Computed values

At the DFT (r2SCAN) level, a neutral Si-site vacancy in H-type La₂Si₂O₇ (Si-rich limit) shows a formation energy E_f of 11.59 eV.
According to DFT (r2SCAN), CsRbTeCl₂F₄ in P1̄, no. 2 has a mean atomic volume of 25.9 Å3/atom.
At the DFT-PBEsol level, the (111) surface of Y₂Zr₂O₇ pyrochlore shows a surface energy γ of 0.86 J m-2.
At the DFT (r2SCAN) level, Ba2Mg4Ni6Cu3 in R-3m shows a bulk modulus B of 31 GPa.
According to DFT (r2SCAN), the (011̄2) surface of Pd₅Pt₃SiAs₁₅ in R3, no. 146 (slab: large) has a r2SCAN-calculated hydrogen adsorption energy ΔE_H of -0.38 eV, a r2SCAN-calculated sulfur adsorption energy ΔE_S of -0.18 eV and a hydrogen adsorption energy minus sulfur adsorption energy with the r2SCAN meta-GGA functional of -0.20 eV.
According to DFT (r2SCAN), Ti₂VMo₃Os in Pnma, no. 62 has a net magnetization of 0.00 μB per atom.
According to DFT (r2SCAN), ZnAl₂Te₄ in Pmn2₁, no. 31 has a net magnetization of 0.00 μB per atom.
At the DFT (r2SCAN) level, cubic double perovskite Sr₂AlTaO₆ shows a crystallographic density Dx of 6.74 g/cm3, an energy relative to the most stable decomposition products of -55 meV per atom and a cohesive energy of the solid of 6.57 eV/atom.
At the DFT (r2SCAN) level, Mg4Ir6AuAs6 in Im-3m shows a net magnetization of 0.00 μB per atom.
At the DFT (r2SCAN) level, Na₂IrO₃ in C2/m, no. 12 (remark: the magnetic order is undecided) shows a net magnetization of 0.00 μB per atom.
At the DFT (r2SCAN) level, the (210) surface of Ni₅Si₄ in P2₁/m, no. 11 (spin polarization neglected) shows a work function φ of 4.72 eV.
According to r2SCAN+rVV10, Ga₂Al₇As₉ in P31m, no. 157 has a crystallographic density Dx of 4.08 g/cm3, an energy relative to the most stable decomposition products of 2 meV per atom and a cohesive energy of the solid of 3.89 eV/atom.
According to hybrid DFT (HSE06), RbNb₃Mo₂O₁₄ in P3̄m1, no. 164 has a calculated Eg (direct) of 3.63 eV, a calculated band gap with SOC of 3.59 eV, a crystallographic density Dx of 3.52 g/cm3 and an energy relative to the most stable decomposition products of 27 meV per atom.
At the DFT (r2SCAN) level, Ni₅PdAl₂ in P4/mmm, no. 123 shows a mean atomic volume of 11.6 Å3/atom.
At the DFT (r2SCAN) level, ZnTi(BO₃)₂ in R3̄, no. 148 shows a net magnetization of 0.00 μB per atom.
According to DFT-PBEsol, Li₂Sc₆Sb₃Se₆ in P3̄1m, no. 162 has a crystallographic density Dx of 4.84 g/cm3, an energy relative to the most stable decomposition products of 51 meV per atom and a N(EF) of 0.11 per eV per atom.
According to DFT (r2SCAN), Mn₁₆Ni₃ZnBi₈ in P422, no. 89 has a largest local moment of 3.93 μ_B, a saturation magnetisation μ_0M_s of 1.39 T, an absolute spin polarisation at the Fermi level of 48 % and an energy of the lowest non-ferromagnetic order relative to the ferromagnetic state of 51 meV per magnetic atom.
According to DFT (r2SCAN), MgGa₂SiP₄ in Pmn2₁, no. 31 has a crystallographic density Dx of 3.18 g/cm3, an energy relative to the most stable decomposition products of 17 meV per atom and a cohesive energy of the solid of 3.71 eV/atom.
According to DFT (r2SCAN), V₆C₅ in P3₁12, no. 151 has a crystallographic density Dx of 5.69 g/cm3, an energy relative to the most stable decomposition products of -25 meV per atom, a cohesive energy of the solid of 6.67 eV/atom and a N(EF) of 0.51 per eV per atom.
Experiment gives Ba2AlSbS5 (Pnma) a band gap of 2.57 eV (powder, 295 K, diffuse reflectance). According to DD-r2SCANH with spin-orbit coupling, Ba2AlSbS5 in Pnma has a calculated bandgap energy of 3.80 eV.
According to band alignment (HSE06, as a correction to r2SCAN+rVV10), the (201) surface of Li₆MgTe₄ in P4₂/nmc, no. 137 (against: InP) has a HSE06 conduction band offset relative to InP for the most stable surface of 2.37 eV, a hybrid-functional (HSE06) hole barrier ΔEv from InP for the most stable surface of -0.45 eV and a lower of the HSE06 electron and hole injection barriers from InP of -0.45 eV.
At the r2SCAN+U level, BaCuO₂ in Cmcm, no. 63 shows a crystallographic density Dx of 5.86 g/cm3 and an energy relative to the most stable decomposition products of -25 meV per atom.
At the DFT (r2SCAN) level, the (110) surface of ordered Hf₀.₅Ti₀.₅Si₂ in Amm2, no. 38 shows a surface energy γ of 1.69 J m-2.
At the DFT (r2SCAN) level, a neutral Ru-site vacancy in Sr₄Ru₂O₉ in P321, no. 150 shows a net magnetic moment of the vacancy supercell relative to the pristine supercell of 2 μ_B.